Computed values

GGA-PBEsol predicts that a neutral Na antisite on the Y site (Na_Y) (site 2 of 2) in NaO₂Y (No. 15) (32-atom cell) has a net spin moment of the cell of 2 μB and a largest spin moment on one atom of 0.270 μB.
v2-sregTM predicts that AlC₃Zr₄ (No. 194) has a density of states within about 0.4 eV of the Fermi level of 0.256 states/eV per atom.
r2SCAN meta-GGA predicts that Ag8Al3Ga3 (Pm) has a volume of 16.8 Å³/atom.
r2SCAN meta-GGA gives La₂Ni₄PtSb₃ (No. 21) a density of states within about 0.4 eV of the Fermi level of 0.713 states/eV per atom.
When Au2Zr (I4/mmm) is measured, a = 3.544, c = 8.732 Å (MoSi2 type). r2SCAN meta-GGA predicts that Au₂Zr (No. 139) has a lattice constant a of 3.578 Å, a lattice constant c of 8.791 Å, a density of 14.32 g/cm³, a mean distance to the nearest neighbour of 2.913 Å and a shortest distance between two atoms of 2.911 Å.
optB88-vdW predicts that Lu₂O₇TiZr (No. 74) has a mean electron effective mass of 0.80 m_e.
r²SCAN+D3(BJ) gives an atomically thin sheet of Br₇Nb₃S (No. 156) (1 layer) a mean distance to the nearest neighbour of 2.562 Å, a height between the outermost atoms of 3.439 Å and a lattice constant a of 7.117 Å.
r²SCAN+D4 predicts that CdHgTe₅Zn₃ (No. 160) has a volume of 30.8 Å³/atom.
Measurements on bulk Zn2NBr (Pna21) find a band gap of 3.28 eV. GGA-PBEsol predicts that the (100) surface of Zn2NBr (Pna21) (12.4 Å film) has a calculated band gap of 1.57 eV.
rSCAN predicts that AuCuV₁₀ (No. 12) has a density of states within about 0.4 eV of the Fermi level of 1.010 states/eV per atom.
SCAN+rVV10 gives Al incorporated on the Cu sublattice (Al_Cu) in L12-ordered Au₃Cu (1 in 8) (remark: doubtful: it includes the strain energy of another functional's geometry) a substitution energy of -1.07 eV.
In the lab, PbSe (Fm-3m) shows an electron affinity of 4.2 eV. mTASK gives a PbSe(112̄0) slab (No. 194) (4.2 Å film) an electron affinity of 2.54 eV.
HSE06 hybrid DFT gives Au₂Mn₂NNi₄ (No. 139) (remark: not the ground state) a net magnetic moment of 1.25 μB/atom.
PBEsol+DMFT gives Fe₃GeTe₂ (No. 194) a largest lasting moment of a d shell in the paramagnet of 1.843 μB, a largest instantaneous moment of a d shell of 2.364 μB and a mass enhancement of the quasiparticles of 3.397.
r2SCAN meta-GGA gives CoMo₂Ni (No. 139) a density of states within about 0.2 eV of the Fermi level of 0.701 states/eV per atom, a mean Fermi velocity of 5.124 10⁵ m/s, a spin polarisation near the Fermi level of 29.19 % and a largest spin moment on one atom of 1.315 μB.
r2SCAN meta-GGA gives Hg incorporated on the Ga sublattice (Hg_Ga) in CGaMn₃ (No. 166) (1 in 7) a substitution energy of 0.27 eV.
optPBE-vdW gives Br₆Cs₂KMo (No. 225) (remark: doubtful) a mean electron effective mass of 1.92 m_e.
optB88-vdW predicts that In incorporated on the Au sublattice (In_Au) in Au₂Nb (No. 191) (1 in 18) has a density of states within about 0.4 eV of the Fermi level of 0.586 states/eV per atom.
r2SCAN meta-GGA predicts that a Cu₂Pt(001) slab (No. 141) (16.7 Å film) has a work function of 5.25 eV.
GGA-PBEsol gives a neutral Au monovacancy (V_Au) (site 3 of 3) in Au₄Ca₂Ga₃Mg (No. 115) (30-atom cell, from the pure elements) a formation energy of 1.54 eV.
Measurements on PuRu (Pm-3m) find a = 3.363 Å (CsCl type) and a density of 14.87 g/cm³ (CsCl type, X-ray density). GGA-PBEsol predicts that PuRu (No. 221) (remark: doubtful) has a lattice constant a of 3.316 Å, a density of 15.72 g/cm³, a mean distance to the nearest neighbour of 2.872 Å and a shortest distance between two atoms of 2.872 Å.
r2SCAN meta-GGA predicts that W substituting for Nb in Nb3Au (Pm-3n) (1 in 24) has a substitution energy of 0.74 eV.
HISS predicts that a SnZr₂(100) slab (No. 62) (11.8 Å film) (remark: doubtful: it includes the strain energy of another functional's geometry) has a surface energy of 1.82 J/m2.
HSE12 predicts that an Au₄Pd₃Y(100) slab (No. 139) (8.1 Å film) has a work function of 4.52 eV.
r2SCAN meta-GGA predicts that a Ga₂In₃Se₂Te₃(100) slab (No. 139) (6.2 Å film) has a calculated band gap of 0.00 eV.
evGW0@r²SCAN predicts that MgPbSSe (No. 187) has a calculated widest gap near the Fermi level of 1.138 eV and a calculated gap between filled and empty levels of 1.138 eV.
r2SCAN meta-GGA gives GeSr₄Zn₃ (No. 25) a density of states within about 0.4 eV of the Fermi level of 0.692 states/eV per atom.
vdW-DF3-opt1 predicts that a CaIn₂Pd(001) slab (No. 63) (3.9 Å film) (remark: doubtful: it includes the strain energy of another functional's geometry) has a surface energy of 1.17 J/m2.
PBEsol+DMFT predicts that the (001) surface of MnGeO3 (C2/c) (7.7 Å film) (remark: not the ground state) has a calculated band gap of 2.55 eV.
HISS gives a neutral Mg monovacancy (V_Mg) in Mg₂SiTe₄ (No. 121) (56-atom cell) a calculated widest gap near the Fermi level of 2.233 eV.
MACE-MPA-0 (machine-learned potential) gives Al₃Hf₂Rh (No. 166) a formation energy of -0.69 eV/atom.
HSE06 hybrid DFT predicts that a neutral Pd antisite on the Ni site (Pd_Ni) in NiPd₂Sc (No. 123) (32-atom cell) (remark: doubtful: the cells may be in different spin or electronic states, so their differences needn't come from the stated change) has a density of states within about 0.4 eV of the Fermi level of 0.312 states/eV per atom, a spin polarisation near the Fermi level of -51.94 %, a net spin moment of the cell of 4 μB and a largest spin moment on one atom of 0.944 μB.